Simulation summary

HfNbO4 [R-3m]
functional: DFT-PBEsol
volume per atom: 10.3 A^3/atom

Na4HgSb2 [R-3m]
functional: PET-OMat-S (machine-learned potential)
stiffness matrix element C44: 2.98 GPa
Poisson's ratio from the Hill-averaged bulk and shear moduli: 0.295
longitudinal acoustic velocity (polycrystalline average): 2.697 km s⁻¹
shear sound speed (polycrystalline): 1.455 km s⁻¹
Debye temperature Θ_D from the average sound velocity: 148.4 K

KYInTaO6 [P4mm], on the lattice of KYBiTaO6
functional: LAK
calculated bandgap energy: 2.49 eV

VAlO3 [R3c], spins alternating (0001) planes
functional: HSEsol
largest atomic spin magnetic moment: 1.526 μ_B

GeSi3O8 [C2], +2.4% biaxial strain in the (001) plane
functional: HSE06@PBE
calculated bandgap energy: 6.75 eV

B1 rubidium iodide
functional: DFT-PBEsol
E_form: -1.66 eV atom⁻¹
experiment: formation enthalpy -328 kJ/mol (298 K)

scandium orthotantalate [Cmc2_1], +2.4% uniaxial strain along [100]
functional: DFT-r2SCAN
largest Sc–ligand distance in the first coordination shell: 2.590 angstrom
avg. transverse strain ε_T: -0.865 %

bismuth antimonide [P2_1/m]
functional: DFT-PBE
volume per atom: 34.6 A^3/atom

TiNiSi4 [F222]
functional: WC
calculated bandgap energy: 0.00 eV

ZrN [P63/mmc]
functional: DFT-PBE
unit-cell edge length a: 3.185 angstrom
length of lattice vector c: 5.481 angstrom
density: 7.258 g/cm³
average nearest-neighbor distance: 2.293 angstrom
distance from nitrogen to the closest atom in its first coordination shell: 2.293 angstrom
largest N–ligand distance in the first coordination shell: 2.293 angstrom
experiment: ZrN (phase not stated): density 7.09 g/cm³ (cubic)

Al2NP [R3m], +1% biaxial strain in the (11-20) plane
functional: DFT-PBEsol
volume per atom: 15.1 A^3/atom

CoCl2 [C2/m]
functional: LDA+U
remark: not the ground state
largest atomic spin magnetic moment: 2.653 μ_B
experiment: CoCl2 (rhombohedral, R-3m): ordered moment 3.1 μB (for Co, neutron diffraction)

4H diamond (carbon), +1.6% uniaxial strain along [0001]
functional: Tersoff (force field)
volume per atom: 5.8 A^3/atom
experiment: unstrained C (Fd-3m): volume 5.67 Å³/atom (303 K, diffraction)

MnFePd3Ni3 [Pmmm], at 1.5 GPa
functional: DFT-PBEsol
unit-cell edge length a: 3.650 angstrom
b: 3.685 angstrom
length of lattice vector c: 7.399 angstrom
density: 10.11 g/cm³
average nearest-neighbor distance: 2.539 angstrom
distance from palladium to the closest atom in its first coordination shell: 2.532 angstrom

Tm5Mn2In4 [Pbam]
functional: DFT-PBE
volume per atom: 23.6 A^3/atom

CuAlCl2Br2 [Cm]
functional: DFT (LDA)
electron effective mass m*: 0.36 m₀